DFT results

Q: What does TPSS give for BaCaCu4O4 (space group I-4m2)?
A: The electron band mass is 0.44 m_e.

Task: estimate the DFT (PBEsol) result for an Al-on-Mg substitution (site 2 of 3) in ordered Mg0.5Zn0.5O (space group P3m1) (11.1% Al substitution).
Answer: a-axis lattice constant 3.273 Å, c 15.34 Å, ⟨dNN⟩ (dopant site, 4-fold coordination) 1.799 Å and volumetric strain based on volume per atom 0.027 %

Task: estimate the WC result for TiVO4 (space group P-421m).
Answer: average DOS within approximately ±0.4 eV of the Fermi level 0.388 states/eV per atom, spin polarization near the Fermi level 95.10 % and highest spin moment of any atom 0.956 μB

Q: What does PBE0@PBE give for Sb substituting for As (site 4 of 6) in InGa2Al3As6 (space group P1) (1 in 12)?
A: The calculated max. energy gap near EF is 1.860 eV and the calculated highest occupied to lowest unoccupied eigenvalue gap is 1.860 eV.

Q: What does rev-vdW-DF2 give for a 2D sheet of 1T-chromium ditelluride (2 monolayers)?
A: The nearest-neighbor distance averaged over all atoms is 2.685 Å, the separation of the outermost nuclei along the surface normal is 9.294 Å and the mean layer spacing is 6.111 Å.

Task: estimate the DFT (PBEsol) result for a (110) film of MnTe (about 10 Å thick) (remark: not the ground state).
Answer: electron work function 4.03 eV

Experiment gives SrSi2 (P4132) a volume of 23.04 Å³/atom (diffraction).
Q: What does r2SCAN meta-GGA give for SrSi2 (space group P4132)?
A: The volume is 23.3 Å^3/atom.

Task: estimate the r2SCAN meta-GGA result for a N-on-O substitution in yttrium orthoaluminate (YAlO3) (space group R-3c) (16.7% N substitution).
Answer: total spin magnetic moment of the cell 1 μB

Task: estimate the revPBE result for Sb3As5 (space group R3m).
Answer: calculated bandgap 0.00 eV

Task: estimate the MACE-MPA-0 (machine-learned potential) result for sodium antimonite (NaSbO2) (space group C2/c).
Answer: volume 16.1 Å^3/atom

Task: estimate the PW91 result for ZnAl2Se2Te2 (space group C2) (remark: doubtful: it includes the strain energy of another functional's geometry).
Answer: formation energy -0.65 eV/atom

Q: What does PET-OMAD-S (machine-learned potential) give for arsenopyrite-type RuSbS?
A: The volume is 18.1 Å^3/atom.

Task: estimate the DFT (PBEsol) result for the (11-20) surface of CuPt-ordered In2AsSb (space group R3m) (4.5 Å film).
Answer: VBM depth below vacuum 4.96 eV

Measurements on YH3O3 (P63/m) find a volume of 8.59 Å³/atom (diffraction).
Task: estimate the MACE-MPA-0 (machine-learned potential) result for YH3O3 (space group P6_3/m).
Answer: volume 8.8 Å^3/atom

Q: What does DFT (PBEsol) give for Ge3Si3N8 (space group R-3m)?
A: The a-axis lattice constant is 5.633 Å and the c is 13.88 Å.

Task: estimate the WC result for AgAu (space group P4/mmm).
Answer: average DOS within approximately ±0.4 eV of the Fermi level 0.262 states/eV per atom